Calculated properties

1. LiTaO2 (P63/mmc): DFT-HSE06 formation enthalpy -2.5 eV/atom
2. ordered Mg$_{1.5}$Hg$_{0.5}$Ag (#123): r2SCAN+rVV10 (remark: 70% if the elements aren't told apart) Wulff area fraction of the main facet family 43 %
3. SrTb2Se4 (Pnma): DFT-HSE06 (remark: 4f moments left out) net magnetic moment μ 0.0 Bohr magnetons per atom
4. Ag$_3$AsS$_4$ (#31), magnesium interstitial (Mg$_{\mathrm{i}}$): the study of a defect in DD-RSH-CAM (with r2SCAN's lattice and size correction) E$_C$ − E$_D$ (DD-RSH-CAM) 0.87 eV, distance of the deepest charge transition level from the closer band edge, calculated with DD-RSH-CAM 0.87 eV
5. CuSbSe (Pnma): r2SCAN+rVV10 incompressibility 61 GPa
6. La6PtAg5 (Cmmm), (010) surface: DFT-r2SCAN γ$_{surf}$ 0.8 J/m^2
7. Ba$_2$Mg(BO$_3$)$_2$ (#166): DFT-r2SCAN volume per atom 12 Å3/atom; vs experimental value: volume = 12.38 Å³/atom (diffraction)
8. Ta2V3C4 (C2/m), (201) surface: DFT-r2SCAN γ$_{surf}$ 2.2 J/m^2
9. Ag$_2$ZnIn$_2$S$_5$ (silver zinc indium sulfide) (#8): DD-RSH-CAM with spin-orbit coupling calculated energy by which the lowest direct gap exceeds the band gap with the DD-RSH-CAM functional 0.00 eV
10. Sc$_{16}$Ge$_{15}$MoO$_{56}$ (#12): DFT-r2SCAN (remark: the magnetic order is undecided) net magnetic moment μ 0.0 Bohr magnetons per atom
11. Zr$_4$BeN$_2$ (zirconium beryllium nitride) (#63): DFT-r2SCAN incompressibility 174 GPa
12. La$_4$SnTe$_3$ (lanthanum tin telluride) (#139): r2SCAN+rVV10 shear modulus μ 31 GPa, E-modulus 78 GPa